Simulation summary

crystal & system & theory & volume [Å³ per atom] & expt. \\
\hline
niccolite (nickel monoarsenide) & +2% biaxial strain parallel to (11-20) & PBE & 14.8 & unstrained NiAs (P63/mmc): volume 14.07 Å³/atom (diffraction) \\